Simulation summary

| crystal | symmetry | system | method | remark | result | measured |
|---|---|---|---|---|---|---|
| YLuV2O8 | I-4 | - | GGA-PBEsol | - | E_f -3.0 eV per atom | - |
| NaZnAsO₄ | I4̄, tetragonal | +2% axial strain along [100] at fixed cross-section | HSE | - | calculated band gap Eg 4.9 eV | - |
| MoFe3Si2 | P4/mmm | - | HSE | - | E_f 0.2 eV per atom | - |
| Ba₄BiAsO₈ | Cmmm, orthorhombic | +1.5% strain applied along the [100] axis | GGA-PBEsol | - | lowest q = 0 optical phonon frequency ν_opt (minus sign if imaginary) -58.56 1/cm | - |
| SrCaMgAsP | Cmc2₁, orthorhombic | - | PET-OMat-S+D3(BJ) (machine-learned potential) | - | bulk modulus 48 GPa | - |
| TaAu | Pmmn, orthorhombic | - | DFT-LDA | - | mean atomic volume 17 Å3/atom | - |
| Na2AuBr | Fm-3m | - | PET-MAD-S 1.6 (machine-learned potential) | - | longitudinal acoustic velocity (polycrystalline average) 2.634 km/s; polycrystalline shear wave velocity 1.467 km/s; θD from elastic constants 168.1 K | - |
| Sr₂Sc₂O₅ | C2/m, monoclinic | - | r2SCAN+D3(BJ)-ATM | - | mean atomic volume 14 Å3/atom | - |
| AgLiCdSiS₄ | I4̄, tetragonal | - | MACE-MPA-0 (machine-learned potential) | - | lowest q = 0 optical phonon frequency ν_opt (minus sign if imaginary) 45.38 1/cm | - |
| NbV₂C₂ | R3̄m, rhombohedral | - | MACE-MPA-0 (machine-learned potential) | - | bulk modulus 230 GPa | - |
| rocksalt NaCl | - | (110) in-plane biaxial strain of +0.8% | DD-RSH-CAM | - | calculated band gap Eg 8.7 eV | unstrained NaCl (Fm-3m): band gap 8.75 eV |
| face-centered cubic Ag | - | (110) in-plane biaxial strain of +1.5% | SCC-DFTB (tight binding) | - | mean density of states in a window of roughly ±0.2 eV centred on EF 0.339 states/eV per atom; average band velocity magnitude at EF 11.66 10⁵ m/s; strain energy 2.857 meV/atom; half-trace of the in-plane stress tensor (compression negative) 1.632 GPa | - |
| Y2Ag3 | I4/mmm | - | rev-vdW-DF2 | - | mean atomic volume 22 Å3/atom | - |
| Mg7CdO8 | Cmmm | - | GGA-PBEsol | without LO-TO splitting | highest Γ-point phonon frequency 613 1/cm | - |
| hexagonal Pd₂Ge | - | - | LAK | - | mean atomic volume 16 Å3/atom | - |
| Hg₃ZnTe₄ | Pm, monoclinic | - | r²SCAN | - | mean atomic volume 34 Å3/atom | - |
| cubic perovskite BaNbO3 | Pm-3m | - | GGA-PBEsol | - | E_f -3.0 eV per atom | - |
| Mg₂Y₂Au₂AgZn | P4̄m2, tetragonal | - | PET-MAD-S 1.6 (machine-learned potential) | - | lowest q = 0 optical phonon frequency ν_opt (minus sign if imaginary) 17.94 1/cm | - |
| InNiF₆ | R3̄, rhombohedral | +3% strain applied along the [0001] axis | r²SCAN | - | lowest q = 0 optical phonon frequency ν_opt (minus sign if imaginary) 135.4 1/cm | - |
| TiRhCu₂ | I4/mmm, tetragonal | - | HSE | - | mean density of states in a window of roughly ±0.2 eV centred on EF 0.308 states/eV per atom; average band velocity magnitude at EF 5.082 10⁵ m/s | - |
| KNaZnTe₂ | I4̄m2, tetragonal | - | GGA-PBEsol | - | calculated band gap Eg 1.0 eV | - |
| Sr₂NiI₆ | C2/m, monoclinic | - | r2SCAN+rVV10 | - | Ni-site bond length averaged over the 6 nearest neighbours 2.842 Å | - |
| SiP | C2/m, monoclinic | - | LAK | - | calculated band gap Eg 1.5 eV | SiP (Cmc21): band gap 1.71 eV |
| Ti₄C₅ | I4/m, tetragonal | cell parameters taken from Ti₄O₅ | GFN1-xTB (tight binding) | - | lowest q = 0 optical phonon frequency ν_opt (minus sign if imaginary) 242.9 1/cm | - |
| NaKTe | P6̄2m, hexagonal | - | PBEsol+D3 | doubtful: it includes the strain energy of another functional's geometry | E_f -0.8 eV per atom | - |
| Ga₅AlN₆ | Cmmm, orthorhombic | (001) in-plane biaxial strain of -2% | r²SCAN | - | lowest q = 0 optical phonon frequency ν_opt (minus sign if imaginary) 133.4 1/cm; ε∞ (isotropic average) 6.636; long-wavelength refractive index n∞ averaged over polarisation directions 2.576 | - |
| KAg₃ZrSe₄ | P4̄3m, cubic | +1.6% strain applied along the [110] axis | GGA-PBEsol | - | strain energy 0.049 meV/atom; σ (uniaxial, tension positive) 0.037 GPa | - |
| Ca₂AuBi | Fm3̄m, cubic | (001) in-plane biaxial strain of -0.75% | PET-OMat-S (machine-learned potential) | - | strain energy 0.916 meV/atom; half-trace of the in-plane stress tensor (compression negative) -0.700 GPa | - |
| TlGa₂AlAs₄ | I4̄2m, tetragonal | - | r²SCAN | - | calculated band gap Eg 0.6 eV | - |
| Ba₂NiPdO₆ | P3̄m1, trigonal | - | PBEsol+U | - | ε∞ (isotropic average) 5.995; long-wavelength refractive index n∞ averaged over polarisation directions 2.449 | - |
| Hf₂Al | I4/mcm, tetragonal | - | r²SCAN | - | a-axis lattice constant 6.794 Å; unit-cell parameter c 5.260 Å; mass density 10.51 g/cm³; average distance from each atom to its closest neighbor 2.808 Å; mean bond length at the Al site for 10-fold coordination 2.843 Å | a = 6.776, c = 5.372 Å, density 10.283 g/cm³ (X-ray) |
| AgNi | Pm3̄m, cubic | - | WC | - | mean density of states in a window of roughly ±0.2 eV centred on EF 1.694 states/eV per atom; average band velocity magnitude at EF 1.892 10⁵ m/s; spin polarization near the Fermi level -49.52 %; largest single-site spin moment (m_max) 0.197 Bohr magnetons | - |